Computed values

We ran vdW-DF3-opt2 on chalcopyrite CdSnP2 (#122) and found that its lattice parameter along the a axis is 5.931 Å and its c lattice constant is 11.636 Å. Measurements on CdSnP2 (I-42d) find a = 5.9, c = 11.52 Å.
When β-GeS2 (P21/c) is calculated with HSE06+D3, the lattice parameter along the a axis is 6.665 Å, the b is 15.955 Å, the c lattice constant is 11.143 Å and the interaxial angle β is 90.79 °. Experimentally, GeS2 (P21/c) has a = 6.695, b = 16.037, c = 11.423 Å (monoclinic layered, single crystal, 300 K, single-crystal X-ray diffraction, on the paper's own axes).
When C15 NbCo2 is calculated with vdW-DF3-opt2, the lattice parameter along the a axis is 6.681 Å. Experiment gives it a = 6.74 Å (Cu2Mg type (C15)).
We ran r²SCAN0 on monoclinic La2O2(SO4) (#15) and found that its lattice parameter along the a axis is 14.354 Å, its b is 4.272 Å, its c lattice constant is 8.353 Å and its interaxial angle β is 107.05 °. In the lab, it shows a = 14.349, b = 4.285, c = 8.386 Å (powder, neutron and X-ray diffraction, on the paper's own axes).
We ran AM05 on Cr23C6 (Fm-3m) and found that its lattice parameter along the a axis is 10.420 Å. Experiment gives Cr23C6 (Fm-3m) a = 10.638 Å (cubic).
We ran r²SCANh on KCl and found that its lattice parameter along the a axis is 6.291 Å. Experiment gives KCl (Fm-3m) a = 6.29 Å (300 K).
We ran vdW-DF-cx on tetragonal Cs2PdSe8 (#142) and found that its lattice parameter along the a axis is 14.894 Å and its c lattice constant is 12.732 Å.
When monoclinic TlAsSe2 (#14) is calculated with B3LYP (remark: it relaxed far from the starting structure), the lattice parameter along the a axis is 6.824 Å, the b is 26.018 Å, the c lattice constant is 13.433 Å and the interaxial angle β is 103.53 °.